Calculated properties

CsLiMgO2 [C2/m, No. 12] by DFT (r2SCAN) → volume 15.3 Å³/atom
ordered Cd0.5Zn0.5SnAs2 [I-4, No. 82], under 4.5 GPa by DFT-PBEsol → volume 24.7 Å³/atom
ordered MgVI1.5Br2.5 [Cm, No. 8] by r²SCAN+D3(BJ) (remark: not the ground state) → volume 29.1 Å³/atom
Mg2Ge4S3Se3 [Cm] by HISS → volume 21.3 Å³/atom
ordered Cd0.75Hg0.25S0.75Se0.25 [R3m, No. 160] by MS-B86bl → volume 27.0 Å³/atom
Ni5Al [Cmmm] by MACE-MPA-0 (machine-learned potential) → volume 11.2 Å³/atom
Ga3AlNAs3 [Pm, No. 6], under biaxial strain of +0.5% in the (001) plane by GFN1-xTB (tight binding) → volume 20.4 Å³/atom
Ag3ZnIn2 [P4/mmm, No. 123] by hybrid DFT (HSE06) → volume 19.2 Å³/atom
Ta3W5 [Im-3m, No. 229] by DFT (r2SCAN) → volume 16.5 Å³/atom
Na4H2O2BrCl [Pm] by SevenNet-l3i5 (machine-learned potential) → volume 16.9 Å³/atom
SrRh2Sb2 [P3221, No. 154] by HSE12s → volume 24.1 Å³/atom
TaRhCo [P63/mmc, No. 194], under biaxial strain of -1.5% in the (0001) plane by DFT-PBEsol → volume 13.2 Å³/atom
AlPTe3Se [P1, No. 1] by optB88-vdW → volume 31.1 Å³/atom
delafossite PdCoO2 [R-3m], at 2.5 GPa by DFT (r2SCAN) → volume 10.1 Å³/atom
rock-salt ZnO, -0.5% uniaxial deformation along [001] by r²SCAN50 → volume 9.4 Å³/atom; vs observed: unstrained ZnO (P63mc): volume 11.90 Å³/atom (298 K, diffraction)
MgSn2Se2Te [P3m1, No. 156] by PET-OMAD-S (machine-learned potential) → volume 26.1 Å³/atom
Pt3Ni2 [C2/m, No. 12] by HISS (remark: doubtful) → volume 14.1 Å³/atom
Cu3AsSe4 [P-43m, No. 215], under 0.5 GPa by hybrid DFT (HSE06) → volume 21.4 Å³/atom
Be3ZnSe4 [P-43m], at 2.5 GPa by vdW-DF3-opt1 → volume 17.8 Å³/atom
La3SnO [Pm-3m, No. 221], under biaxial strain of +1.6% in the (001) plane by hybrid DFT (HSE06) → volume 26.3 Å³/atom
ZrNiZnAl [P-3m1] by DFT (LDA) → volume 14.9 Å³/atom
Hf2VTiN4 [Pmm2, No. 25] by SevenNet-0 (machine-learned potential) → volume 10.5 Å³/atom
Pd8SiGe3 [I4mm] by PET-OMat-S (machine-learned potential) → volume 15.6 Å³/atom
NiCuSn4 [P4/mmm, No. 123] by DFT-PBEsol → volume 20.8 Å³/atom
NbIr2Cu [P4/mmm, No. 123] by hybrid DFT (HSE06) → volume 14.2 Å³/atom
Ta2Cu [P21/m, No. 11] by hybrid DFT (HSE06) → volume 16.1 Å³/atom
NiRhF6 [R-3, No. 148] by DFT-PBEsol → volume 11.7 Å³/atom
WMo2Co2 [I4mm, No. 107] by hybrid DFT (HSE06) → volume 13.8 Å³/atom
LaPdSi [I41md] by r²SCAN+rVV10 → volume 22.2 Å³/atom
cubic antiperovskite Mg3NSb, under 2 GPa by PBEsol0 → volume 15.7 Å³/atom
SrCaAg2Ga2 [P-3m1] by r²SCAN+SOC → volume 23.9 Å³/atom
SiO2 [C2221], +4.5% uniaxial strain along [001] by optB88-vdW (remark: doubtful: the cell's symmetry or starting geometry may have kept it from a lower structure) → volume 15.2 Å³/atom; vs observed: unstrained SiO2 (C2221): volume 15.08 Å³/atom (diffraction)